formula; space group; system; theory; calculated band gap [eV]; lab value
Ni2S4Si; P4/nmm; -; HSE06; 1.73; -
Cd2Cl7Na3; R-3m; -; DD-r2SCANH with spin-orbit coupling; 6.17; -
K2O3S; P-3m1; -; HSE06; 6.38; -
BaNiSi2O6; I4/mmm; -; HSE06; 3.88; -
CrI4Rb2; Cmce; -; r2SCAN+rVV10; 0.33; -
BrCl2RbSr; P4/mbm; -; r2SCAN+rVV10; 5.29; -
BaSnAs2; I-42d; no spin; PBE; 0.31; -
LiYS2; Pmmn; -; r2SCANh; 3.09; -
Br4Tl2Zn; P2_1; -; r2SCAN+rVV10; 3.65; -
Al2LuO6Y; Pmn2_1; -; r2SCAN; 6.55; -
H5O10P3; P1; spin polarization neglected; r2SCAN+rVV10; 6.67; -
LaTaN3; Pmmm; -; r2SCAN; 0.00; -
LiP7Sr; P2_13; -; r2SCANh; 3.29; -
FeS2Tl; C2/m; -; r2SCAN; 1.22; -
chalcopyrite CuGaS2; I-42d; -; HSE06; 2.14; band gap 2.43 eV (chalcopyrite, 300 K)
S12Sn2Ti5; C2/m; -; HSE06; 0.00; -
ordered HfI1.5Br1.5; Pmmn; -; HSE06; 0.68; -
AlO4W; C2/m; -; DD-r2SCANH with spin-orbit coupling; 2.84; -
CuMg3AlS5; P3m1; -; HSE06; 1.15; -
Fe3CrO6; R-3; -; HSE06; 2.94; -
F6FeLiMn; P312; -; r2SCAN+U; 2.06; -
Au3Bi2NaRb2; P2/m; -; HSE06; 1.01; -
CrCs2Ni2S4; Cmcm; -; PBE; 0.61; -
Br3SbSr3; Pm-3m; -; HSE06 with spin-orbit coupling; 2.03; -
skippenite (Bi2Se2Te); -; -; HSE06; 1.20; Bi2Se2Te (alloy, R-3m): band gap 0.25 eV (ARPES at 10-80 K)
CsScTeS; Pnma; -; HSE06; 1.85; -
BrCl3CsZn; P1; -; HSE06; 3.48; -
MgRh2Ta; Fm-3m; -; PBE; 0.00; -
F6K2Si; P-3m1; -; DD-RSH-CAM; 14.56; F6K2Si (Fm-3m): optical gap 9.6 eV (powder, 7.3 K, exciton peak in synchrotron VUV luminescence excitation spectrum)
HgHfSe2; R-3m; -; r2SCAN; 0.80; -
BiF6K; R-3; -; PBE0; 6.65; -
NaBa2MnH6; Fm-3m; -; PBE; 0.41; -